Calculated properties

At the DFT (PBE) level, Ag3Au (Cmmm) (remark: doubtful) shows a mean Fermi velocity of 11.44 10⁵ m/s. According to DFT (PBEsol), KTaO3 (Pm-3m) (remark: without LO-TO splitting) has a highest zone-center phonon frequency of 533 cm-1. In experiments on it, the highest zone-centre phonon is 546 cm⁻¹ (single crystal, 300 K, hyper-Raman scattering). At the WC level, GeSi (Pmma) ((100)-plane biaxial strain: -1.2%) shows a calculated smallest direct gap of 0.387 eV. At the r2SCAN meta-GGA level, Cu2Ni (Fm-3m) shows a volume of 13 Å³/atom. At the PET-OMat-S+D3(BJ) (machine-learned potential) level, a 2D slab of GaInSe2 (+2% uniaxial strain along the shortest lattice vector, other dimensions fixed) shows a lowest optical phonon at the zone centre (negative if imaginary) of 40.46 cm⁻¹. At the Stillinger-Weber (force field) level, HgS2Zn (R3m) (at 2 GPa) shows a volume of 22 Å³/atom. At the EAM (force field) level, FePtNi6 (Pmm2) (+1.5% biaxial strain in the (001) plane, other dimensions held) shows an energy relative to the unstrained cell of 5.883 meV/atom and a mean in-plane stress, positive in tension of 5.417 GPa. At the DFT (PBE) level, HfO6Pb2Zr (P4mm) ((100) plane strained biaxially by +2%, remaining dimensions unchanged) (remark: doubtful) shows a hole mass (harmonic mean over directions) of 0.658 m_e. According to r²SCAN+rVV10, B3 AlSb has a bulk modulus of 57 GPa. In the lab, it shows a bulk modulus of 58.2 GPa. According to DFT (PBEsol), IrRh2Al (P4/mmm) (on the lattice of IrCo2Al) has a resistivity times mean free path, ρλ (along c) of 5.600 10⁻¹⁶ Ω m². At the DFT-LDA level, PbH4 (Cmcm) shows a formation energy of 0.0 eV/atom. According to r2SCAN meta-GGA, BiCs2H6Rb (Fm-3m) has a density of 3.903 g/cm³, a mean distance to the nearest neighbour of 2.496 Å, a lattice constant a of 9.878 Å and a mean distance from the H site to its first shell of neighbours of 2.168 Å.